First-principles data

According to LAK, a free-standing 2D crystal of MgS2C2O6F6 (space group R-3) (number of layers: 2) has an ionization potential of 8.55 eV.
According to r2SCAN, the (001) surface of CsBeF3 (space group P212121) (12.9 Å film) has an ionization potential of 7.60 eV.
According to r2SCAN+SOC, a free-standing 2D crystal of TaMoSe4 (tantalum molybdenum selenide) (space group Cm) (1-layer slab) has an ionization potential of 5.47 eV.
At the r2SCAN level, the (110) surface of TiPtO4 (space group I41md) (13.8 Å film) shows an ionization potential of 7.14 eV.
According to r2SCAN, the (0001) surface of MgMn2F6 (space group R-3) (15.2 Å film) (remark: doubtful: the cell's symmetry or starting geometry may have kept it from a lower structure) has an ionization potential of 6.83 eV.
According to LDA, the (11-20) surface plane of MgCdZnSe3 (magnesium cadmium zinc selenide) (space group P3m1) (8.3 Å thick film) has an ionization potential of 6.05 eV.
At the PBEsol level, the (010) surface of Mg2CdS3 (space group Fdd2) (18.1 Å film) shows an ionization potential of 6.42 eV.
According to PBEsol, a sheet of Bi2Sb2S3Se3 (space group Pmc21) (1 layer) (remark: doubtful) has an ionization potential of 5.44 eV.
At the rev-vdW-DF2 level, Si4CGe3(11-20) surface (space group P3m1) (7.4 Å thick film) shows an ionization potential of 5.09 eV.
According to PBEsol, In3Ga2As2Sb3(11-20) surface (space group R3m) (8.8 Å thick film) has an ionization potential of 4.70 eV.
At the r2SCAN+D3(BJ)-ATM level, CdIn4Sb4S(11-20) surface (space group R3m) (6.8 Å thick film) shows an ionization potential of 4.93 eV.
At the HISS level, the (001) surface plane of SnGe2 (tin germanide) (space group I4_1/amd) (4.5 Å layer with hydrogen surface passivation) (remark: doubtful: this k-mesh is coarse for a metal) shows an ionization potential of 5.82 eV.
According to PBEsol, NaClF2(10-10) surface (space group R-3m) (5.4 Å thick film) has an ionization potential of 6.28 eV.
According to r2SCAN+D3(BJ), a free-standing 2D crystal of In2TeSe (space group Cm) (1-layer slab) (remark: doubtful) has an ionization potential of 5.53 eV.
According to LDA, GeSi3(110) surface (space group I-42d) (7.8 Å layer with hydrogen surface passivation) has an ionization potential of 4.77 eV.
According to HISS, a sheet of SnSe (space group P21/m) (2 layers) (remark: doubtful: the cells may differ in a second way, such as a distortion that only some of them made, so their differences needn't come from the stated change) has an ionization potential of 4.90 eV. In the lab, SnSe (orthorhombic (GeS-type, Pnma)) shows an ionisation energy of 4.92 eV ((100) face, XPS secondary cut-off).
According to vdW-DF2, a free-standing 2D crystal of Ge2SnF8 has an ionization potential of 7.66 eV.
According to HISS, Zn substituting for Al in a sheet of AlCl3 (1 in 8) has an ionization potential of 8.94 eV.
At the LDA level, KGeF3(010) surface (space group P2_1/m) (11.2 Å thick film) shows an ionization potential of 6.21 eV.
At the LDA level, cadmium diarsenide(001) surface (space group P4_12_12) (10.3 Å thick film) shows an ionization potential of 4.84 eV.
According to HSE06, LiCrGe2O6(001) surface (space group C2/c) (5.1 Å thick film) has an ionization potential of 7.32 eV.
At the r2SCAN+D3(BJ) level, the (11-20) surface plane of MgLuAlO4 (magnesium lutetium aluminum oxide) (space group R3m) (5.0 Å thick film) shows an ionization potential of 5.42 eV.
At the r2SCAN level, the V_Te× defect in a sheet of InGaSTe (supercell size: 36 atoms) (remark: doubtful) shows an ionization potential of 6.00 eV.
According to r2SCAN+D4, the (100) surface of AgAlS2 (space group Pna21) (16.4 Å film) has an ionization potential of 6.19 eV.
At the r2SCAN+SOC level, the (001) surface plane of SnGe3 (tin germanide) (space group Cmcm) (4.2 Å layer with hydrogen surface passivation) shows an ionization potential of 5.02 eV.
At the r2SCAN+rVV10 level, a free-standing 2D crystal of Ca2MnI6 (calcium manganese iodide) (space group P-31m) (1-layer slab) shows an ionization potential of 6.49 eV.
At the r2SCAN+rVV10 level, the (100) surface plane of YAgSe2 (yttrium silver selenide) (space group P-42_1m) (16.6 Å thick film) shows an ionization potential of 6.07 eV.
According to LAK, the (110) surface plane of KNa2P (potassium sodium phosphide) (space group Fm-3m) (10.1 Å thick film) has an ionization potential of 2.72 eV.
According to r2SCAN, the V_Se× defect (site 1 of 2) in a sheet of Mo2SSe2Te (supercell size: 36 atoms) (remark: doubtful) has an ionization potential of 4.81 eV.
At the BEEF-vdW level, a free-standing 2D crystal of InSbTe3 (space group Pnma) (1-layer slab) shows an ionization potential of 5.07 eV.
At the PBEsol level, the (001) surface plane of Cs2BaI4 (cesium barium iodide) (space group C2/m) (9.3 Å thick film) shows an ionization potential of 5.44 eV.
According to WC, the (11-20) surface of Ca2AuO2Br (space group R-3m) (5.7 Å film) has an ionization potential of 3.89 eV.